First-principles data

In2Ga2SeTe3 (space group No. 156), Cd substituting for In (site 1 of 2), substituted fraction x = 1/8 / HSE06+D3(BJ) (remark: doubtful) / total spin moment ms of the cell: 0.500 μ_B / largest local magnetic moment (spin contribution): 0.118 μ_B
Li2PtAl (space group No. 216) / v2-sregTM / mean density of states in a window of roughly ±0.2 eV centred on EF: 0.342 states/eV per atom / mean Fermi speed: 8.632 10⁵ m/s
Te4O9 (space group No. 148), Sb substituting for Te (6-fold site), substituted fraction x = 1/8 / HSE06+D3(BJ) / calculated largest spacing between adjacent energy levels near the Fermi level: 3.489 eV / calculated energy gap between occupied and unoccupied states: 0.000 eV
(100)-oriented silver thioarsenate surface (space group No. 31), 3.9-Å-thick slab / DFT (LDA) / ionization energy: 5.67 eV
Pt3Ir2Co (space group Cmmm) / N12 / V/N: 14.1 A^3/atom
SnGe2 (space group C2/m), (100) surface, 6.3 Å film, hydrogen-capped / PBEsol+D3(BJ) / ionization energy: 4.50 eV
Au4Ag3Al (space group P4/mmm), neutral Ag vacancy (site 1 of 2), 32-atom cell, from the pure elements / DFT (PBEsol) / formation enthalpy: 1.02 eV
Ca2AgN (space group No. 63) / DFT (r2SCAN) / ΔEf: -0.72 eV per atom
K2PbSeTe (space group No. 11) / DFT (r2SCAN) / orientationally averaged effective hole mass (harmonic average): 0.708 m_e
zirconium tungstate (space group No. 31) / DFT (r2SCAN) / length of lattice vector a: 5.931 Å / lattice constant b: 7.301 Å / c-axis lattice parameter: 9.200 Å
anti-ThCr2Si2-type La2BiO2, Ca substituting for La, substituted fraction x = 1/10 / hybrid DFT (HSE06) / mean density of states in a window of roughly ±0.4 eV centred on EF: 0.147 states/eV per atom
HfCrAl6 (space group No. 123) / DFT (r2SCAN) / mean density of states in a window of roughly ±0.4 eV centred on EF: 0.314 states/eV per atom / spin polarisation in the vicinity of the Fermi level: -23.00 % / largest local magnetic moment (spin contribution): 2.904 μ_B
CdSe (space group P42/mnm), (001) surface, 4.3 Å film / hybrid DFT (HSE06) / calculated smallest direct gap: 3.260 eV [experiment: bulk CdSe (P63mc): band gap 1.74 eV (300 K)]
Bi3S4 (space group R-3m) / r2SCAN+SOC / mean density of states in a window of roughly ±0.4 eV centred on EF: 0.305 states/eV per atom
Sc4TiAl3 (space group P4/mmm), Lu substituting for Sc, 1 in 16 / PBEsol+DMFT / largest long-lived d-shell local moment in the paramagnetic state: 1.970 μ_B / maximum instantaneous local moment of a d shell: 2.344 μ_B
Li2GeO3 (space group Imm2) / hybrid DFT (HSE06) / calculated bandgap: 4.78 eV [experiment: Li2GeO3 (Cmc21): optical gap 6.0 eV]
(11-20)-oriented BaCo2F6 surface (space group No. 162), 8.0-Å-thick slab / r2SCAN+rVV10 / ionization energy: 5.34 eV
ScNiNO (space group No. 47), neutral Sc-site vacancy, cell size N_atoms = 32 / HISS (remark: doubtful: the run may have ended in a false, metastable or unconverged electronic or spin state) / calculated largest spacing between adjacent energy levels near the Fermi level: 2.493 eV / calculated energy gap between occupied and unoccupied states: 0.000 eV / total spin moment ms of the cell: 0.500 μ_B
Ca3Pd2Au (space group No. 65), neutral Au-site vacancy, cell size N_atoms = 24 / DFT (r2SCAN) / average outward displacement of the defect's nearest neighbors: -0.007 Å / maximum host-atom displacement: 0.028 Å
Cr2WPt (space group Ama2) / DFT (PBEsol) / ΔEf: -0.01 eV per atom
magnesium sulfide (space group No. 217) / DFT (r2SCAN) / V/N: 28.3 A^3/atom [experiment: MgS (Fm-3m): volume 17.61 Å³/atom (diffraction)]
(101)-oriented Pt4AgZn5 surface (space group No. 123), 8.4-Å-thick slab / DFT (PBEsol) / surface energy: 1.79 J/m2
A15 Nb3In, Hf substituting for In, substituted fraction x = 1/8 / DFT (PBEsol) / substitution energy: -0.26 eV
CrTiZrN3 (space group No. 107), neutral N-site vacancy (next to 4 Cr, 1 Ti and 1 Zr), cell size N_atoms = 30 / hybrid DFT (HSE06) (remark: doubtful) / total spin moment ms of the cell: 13.1 μ_B / largest local magnetic moment (spin contribution): 3.207 μ_B